First-principles data

1. CoPd3Ge2 (space group Amm2): PET-OMat-S (machine-learned potential) lowest optical phonon at the zone centre (negative if imaginary) 62.28 cm⁻¹
2. RuFe3Si4 (space group R3), (0001) in-plane biaxial strain of -1%: PBEsol lowest optical phonon at the zone centre (negative if imaginary) 192.9 cm⁻¹
3. HfSiO4 (space group F-43m): PBEsol lowest optical phonon at the zone centre (negative if imaginary) 54.30 cm⁻¹, mean electronic relative permittivity 2.243, long-wavelength refractive index (mean over directions) 1.498, birefringence (extraordinary less ordinary index) 0.000; vs experiment: HfSiO4 (phase not stated): electronic permittivity 3.8
4. tetragonal HfO2: PET-OMat-S (machine-learned potential) lowest optical phonon at the zone centre (negative if imaginary) 54.34 cm⁻¹
5. IrCu2Ti (space group F-43m): SevenNet-0 (machine-learned potential) lowest optical phonon at the zone centre (negative if imaginary) 99.61 cm⁻¹
6. HfNbRu2O8 (space group C2/m): MACE-MPA-0 (machine-learned potential) lowest optical phonon at the zone centre (negative if imaginary) 38.08 cm⁻¹
7. CuO (space group P4_2/mmc), (001) in-plane biaxial strain of +1.5%: PET-OMAD-S (machine-learned potential) lowest optical phonon at the zone centre (negative if imaginary) 163.7 cm⁻¹
8. Cs3BrI2 (space group P4/mmm): PBEsol lowest optical phonon at the zone centre (negative if imaginary) 25.40 cm⁻¹, mean electronic relative permittivity 3.402
9. SrSn3 (space group Pm-3m): PBEsol lowest optical phonon at the zone centre (negative if imaginary) -32.88 cm⁻¹
10. wurtzite MgO, (0001) in-plane biaxial strain of +1.5%: PBE lowest optical phonon at the zone centre (negative if imaginary) 202.6 cm⁻¹, mean electronic relative permittivity 2.996, long-wavelength refractive index (mean over directions) 1.731, birefringence (extraordinary less ordinary index) 0.032; vs experiment: unstrained MgO (Fm-3m): refractive index 1.74 (mean index); unstrained MgO (NaCl type, Fm-3m): electronic permittivity 2.95 (infrared reflectivity oscillator fit)
11. WSeTe, sheet: r²SCAN+D3(BJ) lowest optical phonon at the zone centre (negative if imaginary) 141.6 cm⁻¹
12. 3C-SiC (space group F-43m), +0.5% biaxial strain in the (111) plane: Tersoff (force field) lowest optical phonon at the zone centre (negative if imaginary) 975.4 cm⁻¹
13. MgSiO3 (space group R3c), +1.5% uniaxial strain along [0001]: PBE lowest optical phonon at the zone centre (negative if imaginary) 273.1 cm⁻¹, mean electronic relative permittivity 3.381, long-wavelength refractive index (mean over directions) 1.839, birefringence (extraordinary less ordinary index) 0.019; vs experiment: unstrained MgSiO3 (Pbca): electronic permittivity 2.69 (along b, 60 K, polarised infrared reflectance); unstrained MgSiO3 (clinoenstatite): refractive index 1.654 (at 589 nm, single value for biaxial crystal); unstrained MgSiO3 (enstatite, Pbca): size of the birefringence 0.01 (at 589 nm)
14. Ge2SSe, sheet, +4% uniaxial strain along a shortest lattice vector: LDA lowest optical phonon at the zone centre (negative if imaginary) 27.03 cm⁻¹
15. GeGaSbS4 (space group I-4m2): PET-MAD-S 1.6 (machine-learned potential) lowest optical phonon at the zone centre (negative if imaginary) -168.1 cm⁻¹
16. AgScF4 (space group R-3m): SevenNet-0 (machine-learned potential) lowest optical phonon at the zone centre (negative if imaginary) 69.97 cm⁻¹